{"formula": "naphthalene", "sg": "P2₁/c", "case": "under an applied pressure of 1 GPa", "xc": "B3PW91", "computed VBM–CBM gap [eV]": 4.2, "observed": "C10H8 (P21/c) at ambient pressure: band gap 5.0 eV (lower end of the quoted range of measured gaps)"}
{"formula": "MgCdZnTe3", "sg": "P63mc", "xc": "BLYP", "formation energy [eV per atom]": -0.7}
{"formula": "Pb₆STe₅", "sg": "C2/m", "xc": "vdW-DF3-opt2", "computed VBM–CBM gap [eV]": 0.7}
{"formula": "SnSi₄C₃Ge₂", "sg": "Imm2", "case": "under biaxial strain of -0.5% in the (100) plane", "xc": "r²SCAN+rVV10", "V/N [A^3/atom]": 16}
{"formula": "AlBN₂", "sg": "P6̄m2", "xc": "DFT (r2SCAN)", "computed VBM–CBM gap [eV]": 2.3}
{"formula": "HfTiMoPd", "sg": "P4mm", "xc": "RPA@r²SCAN", "formation energy [eV per atom]": -0.4}
{"formula": "CaZnO₂", "sg": "Pmmn", "xc": "DFT (PBEsol)", "computed VBM–CBM gap [eV]": 2.4}
{"formula": "Ba₂TlNbO₆", "sg": "Fm3̄m", "xc": "rev-vdW-DF2", "remark": "doubtful: it includes the strain energy of another functional's geometry", "formation energy [eV per atom]": -2.5}
{"formula": "Sc₄Ge₂N", "sg": "I4/mmm", "xc": "PET-OMat-S (machine-learned potential)", "G_VRH [GPa]": 57.28, "Young's modulus (Voigt–Reuss–Hill average) [GPa]": 143.0, "elastic stiffness c11 [GPa]": 204.0, "elastic stiffness c12 [GPa]": 33.25, "elastic stiffness c13 [GPa]": 49.29, "elastic stiffness c33 [GPa]": 180.1}
{"formula": "Cu₈In₂Sb", "sg": "C2/m", "xc": "DFT (r2SCAN)", "DOS within ~0.4 eV of E_F [states/eV per atom]": 0.245}
{"formula": "Y₆CdIn₅", "sg": "Cmmm", "xc": "DFT (r2SCAN)", "DOS within ~0.4 eV of E_F [states/eV per atom]": 0.527}
{"formula": "GdSn", "sg": "Pm3̄m", "case": "cell parameters taken from LaSn", "xc": "PBEsol+U", "average Fermi velocity [10⁵ m/s]": 4.228, "DOS spin polarization near E_F [%]": 49.16, "maximum atom-resolved spin moment [Bohr magnetons]": 7.042}
{"formula": "Sn₃PtS₇Te", "sg": "R3m", "xc": "SCAN", "hole effective mass (harmonic mean over directions) [m0]": 0.897}
{"formula": "La₄AgS₇", "sg": "C2/m", "case": "under biaxial strain of +1.2% in the (010) plane", "xc": "DFT (r2SCAN)", "remark": "doubtful: a missing or small moment may come from starting with too little spin, or none", "DOS within ~0.4 eV of E_F [states/eV per atom]": 0.058}
{"formula": "Pb3HgZnS5", "sg": "R3m", "xc": "DFT (r2SCAN)", "formation energy [eV per atom]": -0.5}
{"formula": "NaBaCoH₆", "sg": "F4̄3m", "xc": "hybrid DFT (HSE06)", "computed smallest valence-to-conduction band gap at the same k-point [eV]": 4.428}
{"formula": "Zr₂AlO", "sg": "P6₃/mmc", "xc": "HISS", "lowest zone-center optical phonon frequency (negative if imaginary) [cm⁻¹]": 90.52}
{"formula": "La₂AsSe", "sg": "Fmmm", "xc": "PET-OMat-S (machine-learned potential)", "bulk modulus [GPa]": 65}
{"formula": "CoIr3", "sg": "Pm-3m", "case": "+2.4% biaxial strain in the (001) plane, other dimensions held", "xc": "PET-OMAD-S (machine-learned potential)", "strain energy per atom [meV/atom]": 34.61, "mean in-plane normal stress in the tension-positive convention [GPa]": 16.80}
{"formula": "triclinic rubrene (C42H28)", "sg": "P-1", "xc": "HSE06+D3", "computed VBM–CBM gap [eV]": 1.9, "observed": "optical gap 2.4 eV (lowest singlet exciton)"}
{"formula": "Zr₃S", "sg": "P6₃22", "xc": "DFT (r2SCAN)", "bulk modulus [GPa]": 116}
{"formula": "Ti₃Re₈Al", "sg": "P3m1", "case": "under biaxial strain of +1.5% in the (0001) plane", "xc": "PET-OMat-S (machine-learned potential)", "V/N [A^3/atom]": 17}
{"formula": "MnN", "sg": "I4/mmm", "case": "-1% biaxial strain in the (001) plane", "xc": "DFT (PBEsol)", "net spin moment [μ_B/atom]": 0.0}
{"formula": "ScGe₂SbTe₅", "sg": "P3m1", "case": "under an applied pressure of 2 GPa", "xc": "rev-vdW-DF2", "computed VBM–CBM gap [eV]": 0.3}
{"formula": "PbNi₂Cl₆", "sg": "P3̄1m", "xc": "hybrid DFT (HSE06)", "computed VBM–CBM gap [eV]": 3.3}
{"formula": "Na₂Li₂CaBi₂", "sg": "R3̄m", "xc": "DFT (r2SCAN)", "bulk modulus [GPa]": 27}
{"formula": "Mg₃Y₃PtCu₂", "sg": "P6̄2m", "case": "under an applied pressure of 8 GPa", "xc": "OFR2", "V/N [A^3/atom]": 19}
{"formula": "SiGe₅O₁₂", "sg": "Cm", "xc": "PET-MAD-S 1.6 (machine-learned potential)", "V/N [A^3/atom]": 14}
{"formula": "NaTi2O4", "sg": "Fd-3m", "xc": "DFT (PBEsol)", "formation energy [eV per atom]": -2.8}
{"formula": "FeCr2S4", "sg": "Fd-3m", "case": "+1% uniaxial strain along [001]", "xc": "DFT (r2SCAN)", "DOS within ~0.4 eV of E_F [states/eV per atom]": 0.361, "DOS spin polarization near E_F [%]": 96.30, "maximum atom-resolved spin moment [Bohr magnetons]": 3.209, "observed": "FeCr2S4 (Fd-3m): ordered moment 4.2 μB (for Fe, at 4.2 K, by neutron diffraction, on a powder)"}
{"formula": "La₂PdAl", "sg": "P4/mmm", "xc": "DFT (r2SCAN)", "remark": "doubtful: it relaxed to a cell whose proportions differ from the given one's by over 8%", "DOS within ~0.2 eV of E_F [states/eV per atom]": 0.752, "average Fermi velocity [10⁵ m/s]": 4.283}
{"formula": "Rh₂MnIn", "sg": "P4/mmm", "case": "120° spin spiral", "xc": "WC", "net spin moment [μ_B/atom]": 0.0}